Simulation summary

When MnIrCo4 [F-43m] is calculated with TM, the magnetization M is 1.91 μB per atom.
We ran AM05 on BaSrIrNiO$_6$ [F$\bar{4}$3m] and found that its magnetization M is 0.49 μB per atom.
We ran LDA+SOC on MoN$_2$F$_4$ [P$\bar{1}$] (-0.8% [100] uniaxial strain) and found that its magnetization M is 0.28 μB per atom.
When V4SiS8 [F-43m] is calculated with DFT (PBEsol), the magnetization M is 0.13 μB per atom.
When Mn2As [P4/nmm] (+3% uniaxial strain along [100], other dimensions held) is calculated with r2SCAN meta-GGA, the magnetization M is 2.53 μB per atom.
We ran PBEsol+SOC on ruthenium tribromide [C2/m] and found that its magnetization M is 0.24 μB per atom.
We ran DFT (PBEsol) on LaNiO$_4$ [P$\bar{1}$] (under uniaxial strain of +2% in the [001] direction, other dimensions fixed) and found that its magnetization M is 0.16 μB per atom.
We ran HSE06 hybrid DFT on chromium tetraphosphide [Immm] (remark: doubtful: it relaxed to a cell whose proportions differ from the given one's by over 8%) and found that its magnetization M is 0.56 μB per atom.
We ran optPBE-vdW on CoSn [P21/m] (on the lattice of AuSn) and found that its magnetization M is 0.74 μB per atom.
We ran HSE06 hybrid DFT on Sn3MnO [Pm-3m] and found that its magnetization M is 0.91 μB per atom.
We ran optB88-vdW+SOC on NiV [Pm$\bar{3}$m] (in the MoV lattice) and found that its magnetization M is 1.00 μB per atom.
When SrEuPt2Ge6 [Amm2] is calculated with DFT (PBEsol), the magnetization M is 0.68 μB per atom.
We ran HSE06 hybrid DFT on Co$_2$AlSi [Immm] and found that its magnetization M is 0.36 μB per atom.
When TaPd2Ni [P4/mmm] (-1.2% biaxial strain in the (001) plane) is calculated with WC, the magnetization M is 0.00 μB per atom.
We ran PBEsol+SOC on Fr$_2$MoAgBr$_6$ [Fm$\bar{3}$m] and found that its magnetization M is 0.30 μB per atom.
When MnIn$_2$S$_2$Se$_2$ [P1] (in the MnGa$_2$S$_2$Se$_2$ lattice) is calculated with vdW-DF-cx+U, the magnetization M is 0.71 μB per atom.
We ran HSE06+D3(BJ) on SmYO2Br2 [Imma] (-1% biaxial strain in the (001) plane) and found that its magnetization M is 0.83 μB per atom.
When Fe$_6$Co$_3$SiGe$_2$ [C2/m] is calculated with r2SCAN+rVV10, the magnetization M is 1.74 μB per atom.
We ran r2SCAN meta-GGA on K$_2$CoF$_2$Br$_2$ [C2/m] (+1% equibiaxial strain in (001)) and found that its magnetization M is 0.43 μB per atom.
When Fe$_3$Co$_2$ [Fmmm] is calculated with DFT (PBEsol), the magnetization M is 2.20 μB per atom.
When Sr$_2$LaRu$_3$O$_9$ [P$\bar{3}$m1] is calculated with LDA+U, the magnetization M is 0.21 μB per atom.
When Mn2CoAl (F-43m) is measured, the net moment is 0.482 μB/atom (on a polycrystal). When Mn2CoAl [F-43m] (-1% uniaxial strain along [001]) is calculated with r2SCAN meta-GGA, the magnetization M is 2.00 μB per atom.
We ran HSE06 hybrid DFT on MnPdNi$_2$ [P4/mmm] (remark: doubtful: it relaxed to a cell whose proportions differ from the given one's by over 8%) and found that its magnetization M is 1.50 μB per atom.
We ran HSE06 hybrid DFT on FeCo$_2$AlC [P4/mmm] and found that its magnetization M is 0.96 μB per atom.
We ran HSE03 on CdCo$_3$Ge$_2$ [P6/mmm] and found that its magnetization M is 0.74 μB per atom.
We ran DFT (PBEsol) on V$_6$AlGe [Pm$\bar{3}$] (remark: doubtful) and found that its magnetization M is 0.06 μB per atom.
We ran PBEsol+SOC on RhNiCu$_2$ [Pmm2] and found that its magnetization M is 0.23 μB per atom.
We ran r2SCAN meta-GGA on Mn$_2$Ge [P6$_3$/mmc] (shear strain of +1.5% between the [0001] and [11$\bar{2}$0] directions) and found that its magnetization M is 2.14 μB per atom.
When TiAgF$_6$ [P$\bar{1}$] (+1.5% equibiaxial strain in (001)) is calculated with r2SCAN meta-GGA, the magnetization M is 0.12 μB per atom.
When CaCrOTe [Pmn21] is calculated with DFT (PBEsol), the magnetization M is 0.04 μB per atom.
When VTe2 [P-3m1] (+2.4% shear strain between [1-100] and [0001]) is calculated with r2SCAN+SOC (remark: doubtful: the cells may be in different spin or electronic states, so their differences needn't come from the stated change), the magnetization M is 0.44 μB per atom.
We ran DFT (PBEsol) on CoBa$_2$I$_6$ [C2/m] and found that its magnetization M is 0.33 μB per atom.